First-principles data

TASK run on Al2Li2SSe3 [C2, #5] finished: calculated minimum direct energy gap = 4.721 eV
hybrid DFT (HSE06) run on Al5GaP6 [P3m1, #156] finished: calculated minimum direct energy gap = 3.085 eV
B1WC run on Ga2InSb3 [Imm2, #44] finished: calculated minimum direct energy gap = 0.450 eV
N12-SX run on CdHgSSe [R3m, #160] finished: calculated minimum direct energy gap = 0.741 eV, directional harmonic mean hole mass ⟨1/m_h*⟩⁻¹ = 0.187 m_e
DD-PBE0 run on AlGa2P2As [Cm, #8], ε_[100] = +0.8%, uniaxial finished: calculated minimum direct energy gap = 1.975 eV
vdW-DF-cx run on CuYSrS3 [Cmcm, #63] finished: calculated minimum direct energy gap = 1.504 eV
DD-RSH-CAM run on orthorhombic tridymite (SiO2) [C2221, #20], (001) in-plane biaxial strain of +1% finished: calculated minimum direct energy gap = 11.00 eV [measured: unstrained SiO2 (P42/mnm): optical gap 8.75 eV (single crystal, 290 K, optical absorption threshold)]
DD-RSH-CAM run on AlPGeS [P3m1, #156] finished: calculated minimum direct energy gap = 2.915 eV
DFT (r2SCAN) run on Sn2CdS2Se [P3m1], on the lattice of Pb2CdS2Se finished: calculated minimum direct energy gap = 0.641 eV
LAK run on BiCuO4 [I-4, #82] finished: calculated minimum direct energy gap = 0.883 eV
TASK run on TaGaBa2O6 [Fm-3m, #225], at the lattice parameters of Ba2InTaO6 finished: calculated minimum direct energy gap = 4.628 eV
hybrid DFT (HSE06) run on YHf2TaO8 [I-4m2] finished: calculated minimum direct energy gap = 4.720 eV, directional harmonic mean hole mass ⟨1/m_h*⟩⁻¹ = 1.508 m_e
DFT-PBEsol run on Zn3AsI3 [Pm, #6] finished: calculated minimum direct energy gap = 1.435 eV
DFT (r2SCAN) run on tetragonal perovskite HfSrO3, (110) in-plane biaxial strain of +1.5% finished: calculated minimum direct energy gap = 4.566 eV [measured: HfSrO3 (Pnma): band gap 6.1 eV (film, spectroscopic ellipsometry)]
HSE12s run on Al5C3N [P63mc, #186], (10-10) in-plane biaxial strain of +1.5% finished: calculated minimum direct energy gap = 2.461 eV
r²SCANh run on CsCl2 [I4/mmm, #139], ε_[100] = -0.5%, uniaxial finished: calculated minimum direct energy gap = 3.292 eV
DD-RSH-CAM run on Hf3S4Se2 [P3m1, #156] finished: calculated minimum direct energy gap = 2.305 eV
B3PW91 run on Cu2AgPS4 [Pmn21, #31], (001) in-plane biaxial strain of +0.8% finished: calculated minimum direct energy gap = 2.892 eV
hybrid DFT (HSE06) run on ZnCaP [C2/m, #12], uniaxial ε_[010] = +3%, ε_⊥ = 0 finished: calculated minimum direct energy gap = 1.266 eV, total energy per atom referenced to zero strain = 6.082 meV atom⁻¹, σ (uniaxial, tension positive) = 2.916 GPa
hybrid DFT (HSE06) run on HgS [P63mc, #186] finished: calculated minimum direct energy gap = 0.415 eV [measured: HgS (P3221): band gap 2.0 eV]
GW (G0W0@r²SCAN) run on Au4K6BrCl [I4/mmm, #139] finished: calculated minimum direct energy gap = 1.749 eV
DD-r²SCANH run on Al3PAs2 [P3m1], +0.8% biaxial strain in the (0001) plane finished: calculated minimum direct energy gap = 3.186 eV
DFT-PBEsol run on ZnAl2SeTe3 [P1], -2.25% uniaxial strain along [001], other dimensions held finished: calculated minimum direct energy gap = 1.636 eV
mBEEF run on LuLaSe3 [Pnma, #62] finished: calculated minimum direct energy gap = 2.267 eV